* monoclinic F4MnPd (space group P2, monoclinic): r²SCAN+U maximum atomic magnetic moment μ_max 4.20 Bohr magnetons, saturation magnetisation μ_0M_s 0.44 T
* rhombohedral barium titanate (space group R3m, rhombohedral): r2SCAN theoretical density 5.94 g/cc, ΔE vs. competing phases -41 meV per atom, E_coh 6.46 eV/atom; vs expt.: BaTiO3 (phase II): density 6.02 g/cm³ (calculated density, as from X-ray cell)
* tetragonal As2CuYb (space group P4/nmm, tetragonal): r2SCAN formation energy -0.79 eV/atom
* triclinic CoCuO5Rb3 (space group P1, triclinic): r2SCAN maximum atomic magnetic moment μ_max 2.76 Bohr magnetons, saturation magnetisation μ_0M_s 0.00 T, energy change from FM to the most stable non-FM ordering -311 meV per magnetic atom
* rhombohedral MnO3Tc (space group R3c, rhombohedral): r²SCAN+U net spin moment 0.00 μ_B/atom
* hexagonal Cd2Sr (space group P6/mmm, hexagonal): r2SCAN volume 29.7 Å^3/atom; vs expt.: Cd2Sr (Imma): volume 28.46 Å³/atom (diffraction)
* Hf2MnIr (space group P4/mmm), element: H: the filling of voids (a learned potential's choice of filling) hydrogen uptake in atoms per formula unit 1
* trigonal N7Sc6Ta3 (space group P-3m1, trigonal), ISPIN = 1: r2SCAN theoretical density 7.78 g/cc, E_coh 6.86 eV/atom, density of states at the Fermi energy 0.239 per eV per atom
* monoclinic F4MgNa2 (space group P2_1/c, monoclinic): r2SCAN formation energy -3.33 eV/atom
* hexagonal titanium(IV) nitride (Ti3N4) (space group P6_3/m, hexagonal): PBE formation energy -1.30 eV/atom
* tetragonal O6TaTi2 (space group P4_2/mnm, tetragonal): r2SCAN maximum atomic magnetic moment μ_max 0.34 Bohr magnetons, saturation magnetisation μ_0M_s 0.12 T, spin polarization ratio at the Fermi energy (absolute value) 100 %, energy change from FM to the most stable non-FM ordering 4 meV per magnetic atom
* tetragonal bismuth oxybromide: r²SCAN+rVV10 formation energy -1.29 eV/atom; vs expt.: formation enthalpy -297 kJ/mol, or -1.03 eV/atom
* AgO (space group P4/mmm): PBE net spin moment 0.20 μ_B/atom
* orthorhombic Cd2GdHg (space group Cmcm, orthorhombic): r2SCAN theoretical density 10.23 g/cc, ΔE vs. competing phases 9 meV per atom, E_coh 2.01 eV/atom, density of states at the Fermi energy 0.47 per eV per atom
* KTa2O4F3 (space group I4/mmm): r²SCAN+rVV10 elastic shear modulus 71 GPa, Young's modulus of elasticity 167 GPa
* rhombohedral Cl7PtY (space group R3, rhombohedral): r²SCAN+rVV10 theoretical density 3.63 g/cc, ΔE vs. competing phases 41 meV per atom, E_coh 3.70 eV/atom